Simulation summary

Q: What does MACE-MPA-0 (machine-learned potential) give for In4N2PAs in R3m?
A: The heat of formation is 0.07 eV per atom.

Q: What does vdW-DF3-opt1 give for tetragonal W2Mo2Ge3Si5 in P4mm?
A: The heat of formation is -0.26 eV per atom.

Task: estimate the DFT (PBEsol) result for cubic ZrRuIrAl in F-43m.
Answer: isotropic shear modulus μ (Hill approximation) 110.7 GPa, Young's modulus (Voigt–Reuss–Hill average) 285.2 GPa, C11 375.9 GPa, C12 148.0 GPa, C44 108.7 GPa and Voigt-Reuss-Hill Poisson ratio ν_VRH 0.288

Q: What does DFT-LDA give for beta-PbO2 in P42/mnm (+0.75% uniaxial strain along [100]) (remark: doubtful: the cells may differ in a second way, such as a distortion that only some of them made, so their differences needn't come from the stated change)?
A: The average volume per atom is 14.0 Å^3/atom.
Experimentally, unstrained PbO2 (P42/mnm) has a volume of 13.88 Å³/atom (diffraction).